Calculated properties

| Compound | Space group | System | measured | Method | Remark | Result |
|---|---|---|---|---|---|---|
| ilmenite TiNiO3 | R-3 | - | ordered moment = 2.25 μB (for Ni) | PBEsol | - | largest spin moment on one atom 1.485 μB |
| NiMoP | Pnma | - | - | PBEsol+DMFT | - | largest lasting moment of a d shell in the paramagnet 0.218 μB; largest instantaneous moment of a d shell 1.768 μB |
| V2HfTa2C5 | R3m | N substituting for C (next to 3 Hf and 3 Ta), 1 in 20 | - | r2SCAN | - | lattice constant a 3.110 Å; lattice constant c 37.57 Å; mean distance from the doped site to its 6 nearest neighbours 2.264 Å; change in volume per atom -0.255 % |
| (110) Co4Fe surface | I4/m | 8.8 Å film | - | PBEsol | - | surface energy 2.9 J/m² |
| (11-20) Co2NiGe2 surface | P-6m2 | 7.7 Å film | - | r²SCAN+rVV10 | not the ground state | magnetic moment 0.6 μB per atom |
| SnCdPb6S8 | P2/m | neutral vacancy on the S sublattice (next to 5 Pb and 1 Sn), 32-atom cell, from the pure elements | - | rev-vdW-DF2 | doubtful: it includes the strain energy of another functional's geometry | formation energy 2.5 eV |
| (100) PtZr2Ge2 surface | P4/mbm | 13.1 Å film | - | HSE06 | - | calculated band gap 0.0 eV |
| Au3Cu | Pm-3m | Nb substituting for Cu, 1 in 8 | - | HSE06 | - | substitution energy 1.2 eV |
| Fe3NiGa12 | Amm2 | - | - | LDA | - | magnetic moment 0.0 μB per atom |
| InRhIrTi | I-4m2 | Nb incorporated on the Ti sublattice, 1 in 8 | - | LDA | doubtful: it includes the strain energy of another functional's geometry | substitution energy 1.1 eV |
| Al4Ga2P3As3 | Pm | Sn incorporated on the As sublattice (site 3 of 3), 1 in 6 | - | LDA | doubtful | net spin moment of the cell 0.373 μB; largest spin moment on one atom 0.059 μB |
| (11-20) Mo2TaC surface | P63/mmc | 6.0 Å film | - | PBEsol | - | calculated band gap 0.0 eV |